{"formula": "Li₂NbOF₅", "sg": "C2", "xc": "r²SCAN shifted to the HSE06 gap", "energy at which direct absorption first reaches 1 per micrometre [eV]": 6.64, "calculated offset of the absorption onset above the band gap [eV]": 0.07, "energy at which direct absorption first reaches 10 per micrometre [eV]": 7.47, "direct-transition absorption coefficient α(589 nm) [per μm]": 0.00, "ideal PCE at 0.5 μm absorber thickness (direct transitions only) [%]": 0.0}
{"formula": "gallium sulfide (Ga₂S₃)", "sg": "Cm", "xc": "DFT-HSE06", "calculated VBM–CBM gap [eV]": 2.64, "observed": "Ga2S3 (monoclinic, Cc): band gap = 3.05 eV (single crystal, 300 K, thermoreflectance)"}
{"formula": "barium calcium copper sulfide (BaCaCuS₃)", "sg": "C2/m", "xc": "DFT-r2SCAN", "barium 5d density of states at the Fermi energy per eV per barium atom": 0.076, "calcium 3d density of states at the Fermi energy per eV per calcium atom": 0.068, "copper 3d density of states at the Fermi energy per eV per copper atom": 0.88, "sulfur 3p density of states at the Fermi energy per eV per sulfur atom": 0.60}
{"formula": "intermetallic CePt₂In₂", "sg": "P2₁/m", "xc": "DFT-r2SCAN", "cerium 5d density of states at the Fermi energy per eV per cerium atom": 0.42, "cerium 4f density of states at the Fermi energy per eV per cerium atom": 1.66, "platinum 5d density of states at the Fermi energy per eV per platinum atom": 0.18, "indium 5s density of states at the Fermi energy per eV per indium atom": 0.035, "indium 5p density of states at the Fermi energy per eV per indium atom": 0.31}
{"formula": "Ag₂MnGeS₄", "sg": "I4̄2m", "xc": "DFT-r2SCAN", "ab-plane effective electron mass [m_e]": 0.32, "conduction-band effective mass along c [m_e]": 0.39}
{"formula": "intermetallic Hf₂Zn₂In", "sg": "Cmmm", "xc": "DFT-r2SCAN", "elastic constant C11 [GPa]": 197, "elastic constant C12 [GPa]": 70.1, "elastic constant C13 [GPa]": 91.7, "elastic constant C22 [GPa]": 206, "elastic constant C23 [GPa]": 77.2, "elastic constant C33 [GPa]": 177}
{"formula": "LiGe2O2(AsO4)", "sg": "C2/c", "xc": "DFT-r2SCAN", "hole effective mass at 26° from the c* axis [m_e]": 1.5, "m_h* (∥ b) [m_e]": 2.9, "effective hole mass 2° away from the [101̄] direction [m_e]": 10}
{"formula": "ytterbium gallium germanide (YbGaGe)", "sg": "P6₃/mmc", "xc": "DFT-r2SCAN", "K_0 [GPa]": 60}
{"formula": "SrIrAl11", "sg": "C2/m", "xc": "DFT-r2SCAN", "ΔH_f [eV atom⁻¹]": -0.27}
{"formula": "Ba₆N₃Br₂Cl", "sg": "C2/m", "xc": "r²SCAN+rVV10", "m_h* (∥ b) [m_e]": 1.8, "effective hole mass 29° away from the [101] direction [m_e]": 1.9, "effective hole mass 13° away from the [101̄] direction [m_e]": 2.8}
{"formula": "intermetallic Ti₂VW", "sg": "F4̄3m", "xc": "DFT-r2SCAN", "interband part of Im ε(ω) at a photon energy of 0.5 eV": 32, "interband part of Im ε(ω) at a photon energy of 0.75 eV": 18, "interband part of Im ε(ω) at a photon energy of 1 eV": 36, "interband part of Im ε(ω) at a photon energy of 1.25 eV": 31, "interband part of Im ε(ω) at a photon energy of 1.5 eV": 26, "interband part of Im ε(ω) at a photon energy of 2 eV": 18}
{"formula": "barium iron fluoride (BaFeF₅)", "sg": "P2₁/c", "xc": "r²SCAN+U", "K_0 [GPa]": 55}
{"formula": "KHC₄O₄Cl₂", "sg": "P1", "xc": "DFT-HSE06", "calculated smallest direct band-gap energy E_g,dir [eV]": 4.43, "calculated fundamental gap including spin–orbit effects [eV]": 4.43}
{"formula": "intermetallic Ba₂Ag₃Zn₄Ga", "sg": "P4̄m2", "xc": "DFT-r2SCAN", "interband part of Im ε(ω) at a photon energy of 3 eV": 5.1, "interband part of Im ε(ω) at a photon energy of 5 eV": 4.1}
{"formula": "cobalt tin antimonide (CoSnSb)", "sg": "F4̄3m", "case": "119Sn Mössbauer parameters", "xc": "DFT-r2SCAN", "Sn IS vs. CaSnO₃ or SnO₂ [mm/s]": 1.97, "Mössbauer quadrupole splitting of tin [mm/s]": 0.00}
{"formula": "intermetallic YRhSn₃", "sg": "I4mm", "case": "119Sn Mössbauer parameters", "xc": "DFT-r2SCAN", "⟨δ⟩ relative to CaSnO₃ or SnO₂ [mm/s]": 2.03}
{"formula": "CsRb(BH₄)₂", "sg": "R3̄m", "xc": "DFT-r2SCAN", "conduction-band effective mass [m_e]": 0.62}
{"formula": "lanthanum silver silicide (La₂AgSi₃)", "sg": "Imm2", "xc": "DFT-r2SCAN", "Re(ε) at 633 nm": 1.9, "absorptive part ε_2 of the complex permittivity for 633 nm light": 18}
{"formula": "Y2Co3Ge5", "sg": "Ibam", "xc": "DFT-r2SCAN", "EFG V_zz (Y) [×10²¹ V/m²]": -0.49, "asymmetry parameter η of the Y EFG tensor": 0.53}
{"formula": "LiMgVF6", "sg": "P42nm", "xc": "DFT-HSE06", "calculated smallest direct band-gap energy E_g,dir [eV]": 3.71}
{"formula": "lithium gallium rhodium oxide (Li₄GaRhO₆)", "sg": "C2", "xc": "DFT-r2SCAN", "average QTAIM charge of Li [e]": 0.90, "average QTAIM charge of Ga [e]": 1.96, "average QTAIM charge of Rh [e]": 1.76, "average QTAIM charge of O [e]": -1.22}
{"formula": "intermetallic Mg₃Al₂", "sg": "Cmmm", "xc": "DFT-r2SCAN", "Re(ε) at 633 nm": -29, "absorptive part ε_2 of the complex permittivity for 633 nm light": 15}
{"formula": "C₁₁H₁₂O₃", "sg": "P2₁", "xc": "r²SCAN+SOC", "spin splitting ΔE_VB [meV]": 1, "spin-orbit-induced spin splitting in the conduction band [meV]": 0.00}
{"formula": "PmF3", "sg": "I4/mmm", "xc": "DFT-r2SCAN", "m_h (∥ ab) [m_e]": 7.7, "effective mass of holes in the c direction [m_e]": 9.3}